First-principles data

## Au2ZnGeS4 (I-42m)
DFT-r2SCAN results
mean atomic volume: 21.2 Å³ per atom

## CsRbNa2S2 (P4mm)
vdW-DF2 results
mean atomic volume: 30.6 Å³ per atom

## ScTiB4 (P6/mmm), (2+2) SL
r²SCAN+D3(BJ)-ATM results
mean atomic volume: 9.2 Å³ per atom

## Ga2SeSTe (Cc)
DFT-PBEsol results
mean atomic volume: 26.7 Å³ per atom

## PdCoO2 delafossite, at p = 5 GPa
DFT-PBEsol results
mean atomic volume: 9.9 Å³ per atom

## β-lead dioxide
MACE-MPA-0 (machine-learned potential) results
mean atomic volume: 14.9 Å³ per atom
lab value: volume 13.87 Å³/atom (diffraction)

## full-Heusler TiFe2Ge
SCAN results
mean atomic volume: 11.7 Å³ per atom

## Cs3TlF4 (R3m)
DFT-r2SCAN results
mean atomic volume: 26.4 Å³ per atom

## Cu2HgSnSTe3 (Cm), at 3 GPa
PET-OMat-S (machine-learned potential) results
mean atomic volume: 27.0 Å³ per atom

## CaNiC (P4_2/mmc)
WC results
mean atomic volume: 15.4 Å³ per atom

## Ag2HgGeSe3Te (Cm), at 3 GPa
PET-OMAD-S+D3(BJ) (machine-learned potential) results
mean atomic volume: 23.3 Å³ per atom

## La2TeSeH2 (P-6m2)
DFT-PBEsol results
mean atomic volume: 20.5 Å³ per atom